How well do first-principles methods describe MgTb4Ni (F-43m)?

Lattice constant a. Calculations give 13.64 Å with DFT (PBE). Experiment gives 13.621 Å (X-ray diffraction).